AlB2-type hafnium diboride (11$\bar{2}$0), film thickness 7.8 Å / r²SCAN / DOS within ~0.2 eV of E$_F$ 0.395 states/eV per atom
ordered In$_{0.5}$Ga$_{0.5}$AlO$_3$ (space group R3, rhombohedral), zinc on the aluminum site ($\mathrm{Zn_{Al}}$) (site 2 of 2), 1 of 8 replaced / GGA-PBEsol / unit-cell edge length a 5.040 Å / cell parameter along the c axis 13.46 Å / mean dopant–neighbour distance over the 6 closest atoms 2.071 Å / relative change in volume per atom 1.684 %
w-aluminum nitride / r²SCAN / unit-cell edge length a 3.107 Å / cell parameter along the c axis 4.979 Å [measured: a = 3.11, c = 4.98 Å (wurtzite, 298 K, ultrafine powder, X-ray diffraction)]
Cd$_6$Te$_5$Se (space group Cm, monoclinic) / HSE06@PBE / calculated energy band gap 1.3 eV
NiAs-type NiTe (space group P63/mmc), neutral Te-on-Ni antisite, under +0.5% of biaxial strain in the (0001) plane, 32-atom cell / GGA-PBE / DOS within ~0.4 eV of E$_F$ 0.625 states/eV per atom
ordered Cs$_{0.5}$Rb$_{0.5}$CuHfN$_2$ (space group I$\bar{4}$2m, tetragonal) / GGA-PBE (remark: doubtful: the gap is so narrow that the bands may be inverted) / effective mass of electrons 0.30 mₑ
ordered Al$_{0.5}$In$_{1.5}$CO (space group P3m1, trigonal) / GGA-PBE (remark: doubtful: it includes the strain energy of another functional's geometry) / formation energy per atom -0.2 eV atom⁻¹
TiSnSe (space group P3m1), (11-20) surface, 6.7 Å film / r²SCAN / ionization energy 4.4 eV
rhombohedral LAO (space group R$\bar{3}$c, rhombohedral) / GGA-PBEsol / static dielectric constant κ 27 [measured: static permittivity 23 (perovskite)]
Ba$_2$WTeO$_8$ (space group I$\bar{4}$, tetragonal) / GGA-PBEsol / formation energy per atom -2.3 eV atom⁻¹
chalcopyrite AgGaS2 (space group I-42d), (110) surface, 5.9 Å film / GGA-PBE / calculated direct gap E$_g$,dir 1.750 eV [measured: bulk AgGaS2 (I-42d): band gap 2.73 eV]
beta-tin nitride / PET-OMAD-S (machine-learned potential) / lowest zone-centre optic mode frequency (negative when imaginary) -267.3 cm⁻¹
TaSi$_2$C$_3$ (space group P3m1, trigonal), neutral tantalum antisite on the silicon site ($\mathrm{Ta_{Si}}$) (site 4 of 4), pure-element reservoirs, 48-atom supercell / r²SCAN / defect formation energy 0.5 eV
Y$_2$Sc$_2$InGa$_2$N$_7$ (space group Imm2, orthorhombic) / PET-OMat-S (machine-learned potential) / mean atomic volume 12 Å3/atom
Zr$_3$Ru$_2$WSi$_3$ (space group Amm2, orthorhombic) / r²SCAN / DOS within ~0.4 eV of E$_F$ 0.352 states/eV per atom
magnesium metavanadate (010) (space group C2/m, monoclinic), film thickness 6.9 Å / DFT-LDA (remark: doubtful: it includes the strain energy of another functional's geometry) / E$_{surf}$ 0.7 J/m^2
ordered In$_{0.5}$Ga$_{0.5}$As (space group Amm2, orthorhombic), neutral gallium-site vacancy ($\mathrm{V_{Ga}}$) (site 2 of 2), pure-element reservoirs, 32-atom supercell / vdW-DF-cx (remark: doubtful: it includes the strain energy of another functional's geometry) / defect formation energy 2.9 eV
AlBN$_2$ (space group P$\bar{4}$m2, tetragonal) / rev-vdW-DF2 / highest Gamma-point phonon wavenumber of the calculated cell 936.0 cm⁻¹
rock salt lead telluride (110), film thickness 9.2 Å / GGA-PBEsol / E$_{vac}$ − E$_{CBM}$ 3.9 eV [measured: PbTe (Fm-3m): electron affinity 4.6 eV (photoemission)]
MgAlB$_4$ (100) (space group Immm, orthorhombic), film thickness 7.6 Å / r²SCAN / E$_{surf}$ 2.7 J/m^2
ordered Sn$_{0.5}$Ge$_{0.4}$Si$_{0.1}$ (space group Cm, monoclinic), gallium on the tin site ($\mathrm{Ga_{Sn}}$) (site 3 of 5), 1 of 15 replaced / GGA-PBEsol / substitution energy E$_{sub}$ -0.2 eV
eta-AuSn$_4$ (space group Ccce, orthorhombic) / r²SCAN / DOS within ~0.2 eV of E$_F$ 0.405 states/eV per atom
ordered Sr$_{0.5}$Ca$_{0.5}$Cd (space group Fm$\bar{3}$m, cubic) / revPBE / mean atomic volume 32 Å3/atom
GeSi2C2Sn (space group P3m1), B substituting for Ge, 1 in 4 / DFT-LDA / DOS within ~0.4 eV of E$_F$ 0.092 states/eV per atom